Calculated properties

* Zr3NaN4 [No. 221]: r²SCAN volume 11.9 Å³/atom
* Th5AsS4 [Immm]: r²SCAN volume 24.2 Å³/atom
* Cr4V3 [No. 160], no spin: r²SCAN volume 12.0 Å³/atom
* Mg7ZnSb8F40 [P1]: r²SCAN volume 13.7 Å³/atom
* WPb31Se32 [No. 42]: r2SCAN+rVV10 volume 28.7 Å³/atom
* Mg3Al4Rh(HPO4)4(PO4)4·8H2O [P1]: r²SCAN volume 10.0 Å³/atom
* L12 TaCo3 [Pm-3m], no spin: r²SCAN volume 11.7 Å³/atom [expt.: TaCo3 (Pm-3m): volume = 12.36 Å³/atom (diffraction)]
* SnBaNa [No. 62]: r2SCAN+rVV10 volume 36.1 Å³/atom
* Sc2TlC [P63/mmc]: r²SCAN volume 18.6 Å³/atom
* WMn3B4 [Pm]: r²SCAN volume 9.1 Å³/atom
* chalcopyrite copper aluminum disulfide: r2SCAN+rVV10 volume 18.2 Å³/atom [expt.: volume = 18.57 Å³/atom (diffraction)]
* Al4Fe5Mn [No. 12]: r²SCAN volume 12.9 Å³/atom